DFT results

[r2SCAN+U] PbMnF₆ [R3̄, rhombohedral]: theoretical density = 5.06 g/cm3
[r²SCAN] Na₇Cu₂Cl₁₁ [P1̄, triclinic]: computed E_gap = 1.20 eV
[r²SCAN] UMoB₄ [Cmmm, orthorhombic] (remark: the crystal is unstable): energy released on reaction with ice = 2.10 eV per molecule
[PET-OMAD, anharmonic (SCPH), on a structure that the potential relaxed and DFT didn't] dolomite (calcium magnesium carbonate), temperature: 300: static frequency of the softest supercell mode at 300 K from SCPH with an MLIP = 70 cm-1, static frequency of the softest cell-doubling mode at 300 K (SCPH, machine-learned potential) = 70 cm-1, static-limit frequency of the softest q = 0 optical phonon (if polar) at 300 K from SCPH with a machine-learned force field = 139 cm-1, degree of anharmonicity at 300 K with zero-point vibrations included (SCPH, ML potential) = 0.23, vibrational free energy F_vib at T = 300 K (SCPH, ML potential) = 80.9 meV/atom, onset temperature of phonon stability (SCPH, ML potential) = 0.0 K
[r2SCAN+U] Rb₂Fe₅O₉ [P3̄m1, trigonal]: theoretical density = 4.53 g/cm3, energy above the convex hull of competing phases = 23 meV/atom, DOS(E_F) = 0.21 per eV per atom
[r²SCAN] molybdenum mononitride [R3m, rhombohedral]: atomic volume = 10.0 Å^3/atom [experiment: MoN (P63mc): volume 10.01 Å³/atom (diffraction)]
[r²SCAN] NaLiMg₂F₆ [R3, rhombohedral]: ΔE_f = -3.51 eV/atom
[HSE06] RaBaTi2S6 [P3m1]: computed E_gap = 0.85 eV
[r2SCAN+rVV10] NaLi2WO3F3 [P21/m]: magnetization M = 0.00 μB/atom
[DD-r2SCANH with spin-orbit coupling] Tl₂Ag₂TeS [Pmc2₁, orthorhombic]: DD-r2SCANH minimum direct gap minus fundamental gap = 0.21 eV
[r²SCAN] Fe12CuN4 [Im-3]: atomic volume = 10.8 Å^3/atom
[PBE] Zr₄Os₅Al [P4/mmm, tetragonal]: ΔE_f = -0.50 eV/atom